When OSn (P4/nmm) is measured, the optical gap is 4.2 eV (nanostructure, 1 layer, electron energy-loss onset). At the PBEsol+D3 level, a freestanding sheet of OSn (Pmn2_1) (4-layer-thick film) shows a calculated band gap of 1.28 eV.
At the MACE-MPA-0 (machine-learned potential) level, CdPb3Rh2 (Fmm2) shows a bulk modulus of 77 GPa.
According to DFT-PBEsol, a neutral Ir-on-Te antisite (site 2 of 2) in Ir3Te4Se4 (P-1) (33-atom cell) has a mean outward shift of the defect site's first shell of neighbours of -0.123 Å and a largest shift of a host atom of 0.336 Å.
At the DFT-PBE level, Na2LaLuO4 (I-4m2) (remark: doubtful) shows a Poisson's ratio (Hill average) of 0.292, a transverse speed of sound in a polycrystal of 2.744 km/s and an elastic Debye temperature of 372.7 K.
Experiment gives GaN (P63mc) an ionisation energy of 7.5 eV (p-type; sum of electron affinity and band gap). At the DFT-PBEsol level, a zinc-blende GaN(1 1 0) slab (F-43m) (film 8.0 angstroms in thickness) shows an ionization potential of 5.81 eV.
In the lab, bulk CdZnSe2 (alloy, F-43m) shows a band gap of 2.1 eV (experimental value quoted from Adachi's 2009 compilation). According to HSE06@PBE, the (11-20) surface of CdZnSe2 (P3m1) (8.3 Å film) has a calculated band gap of 2.66 eV.
At the MACE-MPA-0+D3(BJ) (machine-learned potential) level, a freestanding sheet of CO2Si2 (I-4m2) (number of layers: 1) shows a cleavage energy of 0.37 J/m2.
At the DFT-PBE level, Ge2PtZr (Pmn2_1) shows a lattice constant a of 4.111 Å, a lattice constant b of 6.281 Å, a lattice constant c of 5.614 Å, a density of 9.889 g/cm³, a mean distance to the nearest neighbour of 2.614 Å and a shortest distance between two atoms of 2.555 Å.
According to DFT-PBE, HfN4Zr3 (P-3m1) has a density of states within about 0.4 eV of the Fermi level of 0.255 states/eV per atom.
At the SevenNet-l3i5+D3(BJ) (machine-learned potential) level, a hexagonal La2O2S(10-11) slab (film 6.2 angstroms in thickness) shows a surface energy of 0.77 J/m2.
At the DFT (r2SCAN) level, As substituting for Te in Ga2S2Te (I41md) (12.5% As) shows a lattice constant a of 7.110 Å, a lattice constant c of 10.26 Å, a mean distance from the doped site to its 2 nearest neighbours of 2.434 Å and a change in volume per atom of -0.546 %.
According to DFT-PBEsol, a MoSi4W(1 1 0) slab (P4/mmm) (film 9.0 angstroms in thickness) has a surface energy of 2.48 J/m2.
At the DFT (LDA) level, a CrN3Ti2(10-10) slab (P-3m1) (film 7.7 angstroms in thickness) shows a density of states within about 0.2 eV of the Fermi level of 0.456 states/eV per atom, a spin polarisation near the Fermi level of 13.15 % and a largest spin moment on one atom of 1.820 μB.
According to PET-OMat-S+D3(BJ) (machine-learned potential), a sheet of Bi2Te3 (R-3m) (2 layers) has a cleavage energy of 0.41 J/m2.
According to DFT-PBEsol, a CrMn2Se3(1 0 0) slab (Immm) (film 5.6 angstroms in thickness) has a density of states within about 0.2 eV of the Fermi level of 0.688 states/eV per atom, a spin polarisation near the Fermi level of 20.27 % and a largest spin moment on one atom of 3.900 μB.
According to DFT-PBE, a CuPSr(11-20) slab (P6_3/mmc) (film 8.3 angstroms in thickness) has a surface energy of 0.86 J/m2.